DFT results

When Cs2Pd3S4 (space group Fmmm, no. 69) is calculated with PBE, the E_form is -0.78 eV atom⁻¹.

When FeU2N2 (space group I4/mmm, no. 139) is calculated with r²SCAN, the E_form is -1.13 eV atom⁻¹.

When BaAlC3 (space group P6/mmm) is calculated with r²SCAN+rVV10, the E_form is -0.20 eV atom⁻¹.

When Cu(AsF6)F (space group Imma, no. 74) is calculated with PBE, the E_form is -1.88 eV atom⁻¹.

When MgPtAl2 (space group Cmcm) is calculated with r²SCAN, the E_form is -0.77 eV atom⁻¹.

When barium monosilicide (space group Cmcm, no. 63) is calculated with r²SCAN, the E_form is -0.53 eV atom⁻¹. When BaSi (Cmcm) is measured, the formation enthalpy is -100.2 kJ/mol (powder, Knudsen effusion vapour pressures).

We ran r²SCAN on Pb2SnF6 (space group P3, no. 143) and found that its E_form is -2.46 eV atom⁻¹.

We ran PBE on Gd6AlSb2 (space group P-62m, no. 189) and found that its E_form is -0.70 eV atom⁻¹.

When Li4Mn3H2S6 (space group C2) is calculated with r²SCAN, the E_form is -1.05 eV atom⁻¹.

When BaCrCl4 (space group I41md, no. 109) is calculated with PBE, the E_form is -1.73 eV atom⁻¹.

We ran r²SCAN+rVV10 on Rb2KAg2Cl5 (space group Immm) and found that its E_form is -1.62 eV atom⁻¹.

We ran PBE on tetragonal SrC2 (space group I4/mmm) and found that its E_form is 0.02 eV atom⁻¹. In the lab, SrC2 (I4/mmm) shows a formation enthalpy of -18 kcal/mol (298 K).